PtSnZr2Se8 [P3m1] (+3% (0001) biaxial strain) was studied in BEEF-vdW, where its strain energy Es equals 17.13 meV atom⁻¹ and its average of the two in-plane principal stresses (tension taken as positive) equals 3.192 GPa.

Within mBJ, PdTeO3 [P21/m] (-0.5% (001) biaxial strain) is found to have a calculated minimum direct band gap of 1.377 eV.

AlGaNP [R3m] was studied in PBEsol, where its Hill shear modulus equals 50.84 GPa, its Hill-averaged Young's modulus equals 132.1 GPa, its C11 equals 170.1 GPa, its C12 equals 73.56 GPa, its C13 equals 62.73 GPa and its C33 equals 257.4 GPa.

Within r2SCAN, LiSc2TaO6 [R3] (+2.25% biaxial strain in the (0001) plane) is found to have a strain energy Es of 11.52 meV atom⁻¹ and an average of the two in-plane principal stresses (tension taken as positive) of 6.930 GPa.

Within GW (G0W0@r2SCAN), MgHg3SeTe3 [Pmm2] is found to have a calculated bandgap of 0.5 eV.

Within r2SCAN+D3(BJ), SnTi2Se6 [P-3m1] (remark: without LO-TO splitting) is found to have a highest phonon wavenumber at q = 0 (without LO–TO splitting) of 295 cm-1.

Within r2SCAN, MnS [Cmc21] (constrained to the MnSe lattice) is found to have a frequency of the highest optical mode at Γ in the computed cell of 254.3 cm-1 and a highest spin moment of any atom of 4.474 μ_B. As measured, unstrained MnS (α, Fm-3m) has an ordered moment of 5 μB (for Mn, low temperature, neutron diffraction).

In3ZnAsTe4 [P1] was studied in HSE06, where its CBM effective mass equals 0.11 m_0.

Within mTASK, Al2MgO4 spinel (uniaxial [110] strain of +2%) is found to have a calculated minimum direct band gap of 8.141 eV.

NiRhMg4 [P4/mmm] was studied in r2SCAN, where its ρab (phonon-limited, 300 K) equals 7.873 uOhm cm, its c-axis electron-phonon resistivity at 300 K equals 6.180 uOhm cm, its electron-phonon coupling constant λ equals 0.176 and its 300 K electron mean free path equals 19.59 nm.

Within HSE06, Ga2ZnTe4 [P-42m] is found to have a calculated bandgap of 1.4 eV. In experiments on Ga2ZnTe4 (defect chalcopyrite (uncertain)), the band gap is 1.35 eV (298 K).

Within r2SCAN, CuInAl3GaO8 [R3m] (-0.5% biaxial strain in the (0001) plane) (remark: without LO-TO splitting) is found to have a highest phonon wavenumber at q = 0 (without LO–TO splitting) of 788 cm-1.

Ag5Y [P4/mmm] (on the lattice of Mg5Y) was studied in r2SCAN+SOC, where its N(E) within ~0.2 eV of EF equals 0.459 states/eV per atom.

Within PET-OMat-S (machine-learned potential), Cu7Ir [Fm-3m] is found to have a volume per atom of 12 A^3/atom.

Within SCAN, In6P4SbAs [Cm] (remark: doubtful: it includes the strain energy of another functional's geometry) is found to have a ΔE_mix vs. Cm In3P2As and Cm In3P2Sb of 2.851 meV atom⁻¹.

Within SevenNet-0 (machine-learned potential), SnCO2Cl [C2/m] is found to have a lowest optical phonon frequency at Γ (imaginary shown as negative) of 32.98 cm-1.

Ga5InAs6 [P31m] was studied in HSE06, where its calculated bandgap equals 1.0 eV.

Within r2SCAN-L, AlGaB2N4 [Pm] is found to have a calculated bandgap of 4.1 eV.

SnAuCo [I4/mmm] was studied in PBEsol, where its lowest optical phonon frequency at Γ (imaginary shown as negative) equals 73.37 cm-1.

ZrAg2Cl6 [R-3] (-1% (0001) biaxial strain) was studied in MGGAC, where its calculated minimum direct band gap equals 3.099 eV.

In5N4 [R-3m] was studied in rVV10, where its volume per atom equals 15 A^3/atom.

Within HSE12, Ir3Hf [Pm-3m] (pressurized to 2 GPa) is found to have a calculated bandgap of 0.0 eV.

Within r2SCAN, Sc6AsPS4 [C2/m] is found to have an average bond length from As to its 6 closest atoms of 2.664 Å and an average bond length from P to its 6 closest atoms of 2.607 Å.

Within MACE-MPA-0 (machine-learned potential), AlZr2 [I4/mcm] (uniaxial [100] strain of +1.5%) is found to have a lowest optical phonon frequency at Γ (imaginary shown as negative) of 40.07 cm-1.

Ba3Sc4O9 [R-3] (+3% biaxial strain in the (11-20) plane) was studied in PET-MAD-S 1.6 (machine-learned potential), where its strain energy Es equals 20.04 meV atom⁻¹ and its average of the two in-plane principal stresses (tension taken as positive) equals 7.072 GPa.

Within PBEsol, PdCoNb4Ti6 [I4/mmm] (+0.5% (110) biaxial strain) is found to have a lowest optical phonon frequency at Γ (imaginary shown as negative) of 73.12 cm-1.

MgScY2 [P4mm] was studied in PBEsol, where its C13 equals 41.52 GPa, its C33 equals 46.35 GPa, its C44 equals 39.51 GPa, its unscreened plasma energy averaged over polarisation directions equals 3.004 eV, its ħω_p,ab equals 2.961 eV and its Drude plasma energy ħω_p along the c axis equals 3.089 eV.

AlBaF6 [Fm-3m] was studied in r2SCAN (remark: without LO-TO splitting), where its highest phonon wavenumber at q = 0 (without LO–TO splitting) equals 585 cm-1.

Zn3Cd2S2Se3 [Imm2] (uniaxial [010] strain of -2.25%) was studied in r2SCAN, where its calculated bandgap equals 1.5 eV.

Within HISS, Pb2Fe [I4/mcm] (remark: doubtful: the result may have an error that comes from the set-up or the analysis) is found to have a lowest optical phonon frequency at Γ (imaginary shown as negative) of -417.7 cm-1.

Within r2SCAN, chalcopyrite AlAgS2 (pressurized to 0.5 GPa) is found to have a volume per atom of 21 A^3/atom. In the lab, AlAgS2 (I-42d) at ambient pressure shows a volume of 20.80 Å³/atom (diffraction).

CdAg2GeS4 [I-42m] (uniaxial [100] strain of +1%) was studied in HSE06, where its volume per atom equals 23 A^3/atom.